DFT results

## LiYBr4 (P2/m), +2% uniaxial strain along [010], other dimensions held
rev-vdW-DF2 results
elastic strain energy: 1.486 meV per atom
stress along the uniaxial loading direction (positive for tension): 0.861 GPa

## rhombohedral TiSnO$_3$ (R$\bar{3}$c)
r²SCAN results
formation energy per atom: -2.40 eV atom⁻¹

## orthorhombic CoTiGe (Pnma)
MS2 results
remark: doubtful: it includes the strain energy of another functional's geometry
formation energy per atom: -0.66 eV atom⁻¹

## orthorhombic CoFeCr$_6$B$_4$ (Amm2), under biaxial strain of -0.8% in the (001) plane
r²SCAN results
electronic density of states near the Fermi level (within about 0.4 eV): 0.703 states/eV per atom
elastic strain energy: 2.396 meV per atom
⟨σ$_∥$⟩ (tension positive): -5.236 GPa

## tetragonal Cu$_2$BaS$_2$, uniaxial strain ∥ [110]: -1.5%
vdW-DF-cx results
average volume per atom: 18.7 A^3/atom
measured: unstrained Cu2BaS2 (Pnma): volume = 19.67 Å³/atom (diffraction)

## Mg2Sc6O (Fm-3m), -4.5% biaxial strain in the (110) plane
PET-OMat-S (machine-learned potential) results
elastic strain energy: 35.24 meV per atom
⟨σ$_∥$⟩ (tension positive): -6.070 GPa

## Mg3Y2Co2 (C2/m)
mBEEF results
electronic density of states near the Fermi level (within about 0.2 eV): 0.677 states/eV per atom

## cubic MnMgRb$_2$F$_6$ (Fm$\bar{3}$m), ferromagnetic
TPSSh results
calculated bandgap energy: 4.90 eV